rock-salt ScS [Fm-3m], B substituting for S, 3.7% B; r2SCAN; lattice parameter along the a axis 5.204 Å; average nearest-neighbor distance at the 6-coordinate dopant site 2.384 Å; volume change per atom -0.269 %
Ti6Ir5 [Cmmm]; r2SCAN; lattice parameter along the a axis 4.265 Å; lattice constant b 12.77 Å; lattice parameter c 6.346 Å
FrLiWO4 [I-4], Cd_Li, 1 in 4; r2SCAN; lattice parameter along the a axis 6.052 Å; lattice parameter c 8.534 Å; average nearest-neighbor distance at the 4-coordinate dopant site 2.337 Å; volume change per atom 4.299 %
Pb3Sn2S3Se2 [Cm], I substituting for Se (next to 6 Pb), 1 in 6; r2SCAN (remark: doubtful: the cells may differ in a second way, such as a distortion that only some of them made, so their differences needn't come from the stated change); lattice parameter along the a axis 7.481 Å; lattice constant b 4.181 Å; lattice parameter c 17.90 Å; volume change per atom 3.335 %
CrB [Cmcm]; PBEsol; lattice parameter along the a axis 2.893 Å; lattice constant b 7.773 Å; lattice parameter c 2.894 Å; density 6.410 g/cm³; mean NN distance 1.953 Å; closest atom–atom distance 1.767 Å [experiment: a = 2.96, b = 7.81, c = 2.94 Å (diffraction, on the paper's own axes), density = 6.14 g/cm³]
BiNbO4 [C2/c], W substituting for Nb, 1 in 4; r2SCAN; lattice parameter along the a axis 7.152 Å; lattice constant b 11.24 Å; lattice parameter c 5.067 Å; average nearest-neighbor distance at the 4-coordinate dopant site 1.889 Å; volume change per atom 0.018 %
Ti3CrN4 [R-3m]; PBEsol; lattice parameter along the a axis 2.973 Å; lattice parameter c 28.41 Å
Ba2YZrO6 [C2/m]; r2SCAN; lattice parameter along the a axis 10.51 Å; lattice constant b 6.069 Å; lattice parameter c 6.109 Å
Pd2B [Pnnm], In_Pd, 1 in 16; r2SCAN; lattice parameter along the a axis 4.579 Å; lattice constant b 5.342 Å; lattice parameter c 3.187 Å; average nearest-neighbor distance at the 3-coordinate dopant site 2.434 Å; volume change per atom 2.360 %
VWCr2 [P4/mmm], Bi substituting for W, 1 in 8; r2SCAN; lattice parameter along the a axis 4.204 Å; lattice parameter c 2.986 Å; average nearest-neighbor distance at the 8-coordinate dopant site 2.660 Å; volume change per atom 1.797 %
Pt5S4Se3Te3 [P1], P substituting for S (site 4 of 4), 1 in 8; r2SCAN+D3(BJ); lattice parameter along the a axis 3.760 Å; lattice constant b 6.342 Å; lattice parameter c 13.99 Å; average nearest-neighbor distance at the 3-coordinate dopant site 2.435 Å; volume change per atom -1.584 %
TiRuO3 [P2_1/m], Sn_Ti, 1 in 8; r2SCAN; lattice parameter along the a axis 5.473 Å; lattice constant b 3.163 Å; lattice parameter c 7.106 Å; average nearest-neighbor distance at the 7-coordinate dopant site 2.212 Å; volume change per atom 1.631 %
Mo3VS4Te4 [Pm]; r2SCAN+D3(BJ); lattice parameter along the a axis 5.816 Å; lattice constant b 3.350 Å; lattice parameter c 13.15 Å
In4Al2P3As3 [Pmm2]; r2SCAN; lattice parameter along the a axis 4.129 Å; lattice constant b 4.147 Å; lattice parameter c 17.61 Å
CaMnAsH [P4/nmm]; PBEsol; lattice parameter along the a axis 3.784 Å; lattice parameter c 8.135 Å; density 4.873 g/cm³; mean NN distance 2.310 Å; closest atom–atom distance 2.240 Å
Hf2TiOs [P4/mmm]; r2SCAN; lattice parameter along the a axis 3.225 Å; lattice parameter c 7.080 Å; density 13.42 g/cm³; mean NN distance 2.843 Å; avg. distance from Os to its 8 NNs 2.796 Å
GaAl2N2P [P3m1]; r2SCAN; lattice parameter along the a axis 3.353 Å; lattice parameter c 8.430 Å; density 3.696 g/cm³; mean NN distance 1.989 Å; closest atom–atom distance 1.887 Å
YSc4Hf [Amm2]; r2SCAN; lattice parameter along the a axis 5.218 Å; lattice constant b 3.328 Å; lattice parameter c 17.64 Å
FrAuSe [Cmcm], Hg_Au, 25% Hg; r2SCAN; lattice parameter along the a axis 7.351 Å; lattice constant b 8.796 Å; lattice parameter c 7.374 Å; average nearest-neighbor distance at the 2-coordinate dopant site 2.800 Å; volume change per atom 2.648 %
Pt6AuSn [P4/mmm]; r2SCAN; lattice parameter along the a axis 3.998 Å; lattice parameter c 8.025 Å
TaNiCu [P-6m2]; r2SCAN; lattice parameter along the a axis 4.162 Å; lattice parameter c 2.632 Å; density 12.75 g/cm³; mean NN distance 2.479 Å; closest atom–atom distance 2.403 Å
BaBrI [P-62m]; PBEsol; lattice parameter along the a axis 8.574 Å; lattice parameter c 5.023 Å; density 5.361 g/cm³; mean NN distance 3.357 Å; avg. distance from Ba to its 9 NNs 3.457 Å [experiment: BaBrI (Pnma): density = 5.2 g/cm³ (single crystal, Eu-doped)]
SnSi5C4Ge2 [Pmm2]; r2SCAN; lattice parameter along the a axis 3.396 Å; lattice constant b 3.418 Å; lattice parameter c 14.78 Å
Sr3Au9Ag2 [C2/m], Ga_Au (8-fold site), 1 in 18; r2SCAN; lattice parameter along the a axis 14.63 Å; lattice constant b 9.665 Å; lattice parameter c 4.647 Å; average nearest-neighbor distance at the 8-coordinate dopant site 2.762 Å; volume change per atom -0.534 %